BaLa₂Mg₃ [No. 123], neutral interstitial oxygen (Oᵢ), 24-site supercell by HSE06 => density of states within about 0.4 eV of the Fermi level 0.792 states/eV per atom
LaYAgCu [P4mm] by r²SCAN (remark: doubtful) => mean Fermi velocity 4.214 10⁵ m/s
Al₂CuSe₄ [No. 111], antimony atom occupying a selenium lattice site (Sb_Se), 1/16 substitution by LDA => density of states within about 0.4 eV of the Fermi level 0.430 states/eV per atom
Ca4YSe5 [I4/m], Cl substituting for Se (next to 4 Ca and 2 Y), 1 in 15 by r²SCAN => lattice constant a 9.279 Å, lattice constant c 5.878 Å, mean distance from the doped site to its 6 nearest neighbours 3.029 Å, change in volume per atom -0.460 %
ordered Hg₀.₁₂₅Zn₀.₈₇₅S [No. 8], neutral mercury-on-zinc antisite (Hg_Zn) (site 1 of 7), 32-atom cell, chemical potentials of the pure elements by HSE06 (remark: doubtful: it includes the strain energy of another functional's geometry) => formation energy 1.65 eV
Al₂BaO₄ [No. 182], lead atom occupying an aluminum lattice site (Pb_Al), Pb doping level: 25% by r2SCAN+rVV10 => theoretical widest gap near the Fermi level 2.259 eV, theoretical gap between filled and empty levels 0.198 eV; vs lab value: Al2BaO4 (P63): optical gap 6.5 eV (roughly, at 10 K, by ultraviolet excitation spectroscopy, on a powder)
GaHfNi [No. 189], lithium atom occupying a gallium lattice site (Li_Ga), 1/9 substitution by HSE06 => density of states within about 0.4 eV of the Fermi level 0.332 states/eV per atom
C₄HfN₄Ti₇ [No. 160] by HSE06 => formation energy -1.44 eV per atom
Al₆Co₂Ni₃Ru [No. 25] by HSE06 => density of states within about 0.4 eV of the Fermi level 0.240 states/eV per atom, spin polarisation near the Fermi level 11.71 %
FeIr₄Zn(1 1 0) surface [No. 123], 7.6 Å thick by PBEsol (remark: not the ground state) => density of states within about 0.2 eV of the Fermi level 1.191 states/eV per atom, spin polarisation near the Fermi level -0.43 %, largest spin moment on one atom 2.646 μB
CsN₄RbV₂ [No. 216] by MACE-MPA-0 (machine-learned potential) => elastic Debye temperature 318.7 K
OScTi(1 1 0) surface [No. 129], 8.9 Å thick by LDA => work function 2.61 eV